First-principles data

Ag4Cu5Sn2Sb [Cm] was studied in PET-MAD-S 1.6 (machine-learned potential) (remark: doubtful: it relaxed to a cell whose proportions differ from the given one's by over 8%), where its volume per atom equals 16.4 A^3/atom.
Within RPBE, NaCl-type LaP is found to have a volume per atom of 28.3 A^3/atom. Experimentally, LaP (Fm-3m) has a volume of 27.18 Å³/atom (diffraction).
Rb5SeCl3 [P-62m] was studied in HSE06@PBE, where its theoretical electronic band gap equals 1.63 eV.
ZrSiC2 [R3m] (+2.25% uniaxial strain along [0001]) was studied in PET-MAD-S 1.6+D3(BJ) (machine-learned potential), where its strain energy per atom equals 6.102 meV/atom and its applied uniaxial stress (σ > 0 for tension) equals 6.650 GPa.
ZrSiSe [P4/nmm] was studied in DFT (PBEsol), where its C44 equals 89.31 GPa, its Poisson's ratio (Voigt–Reuss–Hill average) equals 0.221, its speed of sound (longitudinal, polycrystalline) equals 6.077 km/s, its transverse sound velocity v_t of the polycrystalline aggregate equals 3.636 km/s and its elastic-constant Debye temperature T_D equals 457.0 K.
Na2NiO6 [R-3] (lattice fixed to that of Na2PdO6) was studied in DFT (PBE), where its total magnetic moment per atom equals 0.17 μB per atom.
Within DFT-LDA, AgIn [P4/mmm] (biaxially strained by +2.4% in the (001) plane) is found to have an a-axis lattice constant of 3.113 Å, a c of 4.008 Å, a mass per unit volume of 9.521 g/cc, a mean nearest-neighbor separation of 2.977 Å, a minimum first-shell coordination distance d_min of In of 2.977 Å and a longest In bond length in the first coordination shell of 3.113 Å.
Within PBE+D3(BJ), K5Sr2As3 [I4/mmm] is found to have a theoretical lowest direct band-gap energy E_dir of 0.209 eV.
Within HSE06 hybrid DFT, KLiSe [P4/nmm] ([100] axis strained by +1.6%, remaining dimensions unchanged) is found to have a theoretical lowest direct band-gap energy E_dir of 3.579 eV.
TaCrN2 [P-3m1] was studied in DFT (PBEsol), where its total magnetic moment per atom equals 0.00 μB per atom.
Within PBE0@PBE, LiF (under 5 GPa pressure) is found to have a theoretical lowest direct band-gap energy E_dir of 13.05 eV. In the lab, LiF (rock salt, Fm-3m) at ambient pressure shows a band gap of 13.7 eV (mostly low-temperature values).
ordered W0.5Mo0.5SSe [P-6m2] was studied in PBE+D3(BJ), where its m_e* equals 0.50 m_0.
CrVAs2Cl2 [P-6m2] (under uniaxial strain of -1% in the [11-20] direction) was studied in rev-vdW-DF2 (remark: doubtful), where its c equals 26.55 Å, its mass per unit volume equals 5.023 g/cc, its mean nearest-neighbor separation equals 2.424 Å, its minimum first-shell coordination distance d_min of Cl equals 2.303 Å, its longest Cl bond length in the first coordination shell equals 2.394 Å and its strain averaged over the two transverse directions equals 0.339 %.
Within DFT (PBE), α-LiAlO2 (under uniaxial strain of -0.5% in the [0001] direction) (remark: without LO-TO splitting) is found to have a top zone-centre optical mode of 704 cm-1.
zincblende AlN was studied in DFT (PBE), where its mass per unit volume equals 3.196 g/cc, its mean nearest-neighbor separation equals 1.905 Å, its a-axis lattice constant equals 4.400 Å and its average nearest-neighbor distance at the 4-coordinate N site equals 1.905 Å. In experiments on AlN (F-43m), a = 4.38 Å (zincblende, metastable polytype). In experiments on AlN (hexagonal, P63mc), the density is 3.26 g/cm³ (theoretical).
Within r2SCAN meta-GGA, Cd3S2Te [P3m1] is found to have a bulk modulus B_0 of 52 GPa.
VPtSi [F-43m] was studied in MACE-MPA-0 (machine-learned potential), where its lowest zone-center optical phonon frequency (negative if imaginary) equals 211.9 cm-1.
CaLa2S4 [I-42d] ((001) biaxial strain, ε_∥ = +2%, ε_⊥ = 0) was studied in DFT (PBEsol), where its lowest zone-center optical phonon frequency (negative if imaginary) equals 77.37 cm-1, its average high-frequency dielectric constant equals 7.634, its n_∞ (orientational average) equals 2.763 and its birefringence (n_e − n_o) equals 0.032. Experiment gives unstrained CaLa2S4 (I-43d) a refractive index of 2.6 (single crystal, long-wavelength electronic limit n_inf, extrapolated).
Within DFT-LDA, ordered AlTe0.5Se0.5 [P3m1] is found to have a volume per atom of 26.6 A^3/atom.
Within HSE06@PBE, ordered Cd0.5Zn0.5Se [I-42d] is found to have a theoretical lowest direct band-gap energy E_dir of 1.597 eV. In experiments on Cd0.5Zn0.5Se (alloy, F-43m), the band gap is 2.1 eV (experimental value quoted from Adachi's 2009 compilation).
SiO2 [Cc] was studied in PBE+D3(BJ) (remark: doubtful), where its hole conductivity effective mass (directional harmonic mean) equals 2.532 m_0.
Within SevenNet-0 (machine-learned potential), HfNiGe2Si2 [F222] is found to have a lowest zone-center optical phonon frequency (negative if imaginary) of -67.17 cm-1.
cubic perovskite BaCrO3 was studied in DFT (PBEsol) (remark: not the ground state), where its total magnetic moment per atom equals 0.40 μB per atom.
ordered Hf0.25Zr0.5Ti0.25O2 [C222] (shear strain of +1.5% between the [010] and [100] directions) was studied in DFT (PBEsol), where its mean nearest-neighbor separation equals 2.005 Å, its minimum first-shell coordination distance d_min of Hf equals 2.065 Å and its longest Hf bond length in the first coordination shell equals 2.075 Å.